DFT results

crystal & space group & case & theory & remark & result & measured \\
\hline
CoNi3Si4Ti4 & Pm & - & PBE & - & density of states within about 0.4 eV of the Fermi level 0.642 states/eV per atom & - \\
InGaO3 & R3c & +4.5% uniaxial strain along [0001] & MACE-MPA-0 (machine-learned potential) & - & lowest optical phonon at the zone centre (negative if imaginary) 119.5 cm⁻¹ & - \\
BiPb & C2/m & - & LDA & - & density of states within about 0.2 eV of the Fermi level 0.553 states/eV per atom & - \\
half-Heusler AsCoZr & - & - & PBE & - & bulk modulus 152 GPa & - \\
AlCu & Pm-3m & - & SevenNet-0 (machine-learned potential) & - & volume 13.3 Å³ per atom & AlCu (C2/m): volume 14.03 Å³/atom (diffraction) \\
HfSi4TaV2 & Pmmm & - & TPSS & doubtful: it includes the strain energy of another functional's geometry & energy of formation -0.33 eV per atom & - \\
Bi4GeTe7 & P-3m1 & - & rev-vdW-DF2 & - & density 7.492 g/cm³; mean distance to the nearest neighbour 3.081 Å; lattice constant a 4.389 Å; lattice constant c 23.94 Å; mean distance from the Bi site to its 6 nearest neighbours 3.174 Å & density 7.61 g/cm³ (hexagonal), a = 4.352, c = 23.925 Å (hexagonal) \\
Cu2NiSn & Amm2 & (001) in-plane biaxial strain of +2% & PBE & - & density of states within about 0.2 eV of the Fermi level 0.431 states/eV per atom & - \\
ordered MoS0.5Se1.5 & P-3m1 & (0001) in-plane biaxial strain of -0.75% & r²SCAN+D3(BJ) & - & lattice constant a 3.241 Å; lattice constant c 25.77 Å; density 6.528 g/cm³; mean distance to the nearest neighbour 2.480 Å; shortest distance from Mo to its first shell of neighbours 2.410 Å; longest distance from Mo to its first shell of neighbours 2.521 Å & - \\
InO9TlV4 & C2/m & - & r²SCAN & - & largest spin moment on one atom 1.140 μB & - \\
FeNi & R-3m & - & PBE & - & density 8.408 g/cm³; mean distance to the nearest neighbour 2.513 Å; lattice constant a 2.513 Å; lattice constant c 12.41 Å; mean distance from the Fe site to its 12 nearest neighbours 2.520 Å & FeNi (tetrataenite, P4/mmm): density 8.28 g/cm³ \\
C6Ta5V & C2/m & - & PBEsol & - & calculated band gap 0.00 eV & - \\
BaZn2 & Imma & -3% biaxial strain in the (001) plane, other dimensions held & PBE & - & mean distance to the nearest neighbour 2.851 Å; shortest distance from Ba to its first shell of neighbours 3.497 Å; longest distance from Ba to its first shell of neighbours 4.421 Å & - \\
VCo2NiSi2 & Pmc21 & +0.8% biaxial strain in the (001) plane & LDA & - & net moment 0.31 μB per atom & - \\
LiNaNbO6Sb & R3 & - & PBE & - & lattice constant a 5.372 Å; lattice constant c 13.79 Å; density 4.922 g/cm³; mean distance to the nearest neighbour 2.014 Å & - \\
Ge2Ta & I4/mmm & - & rev-vdW-DF2 & - & lowest optical phonon at the zone centre (negative if imaginary) 148.1 cm⁻¹ & - \\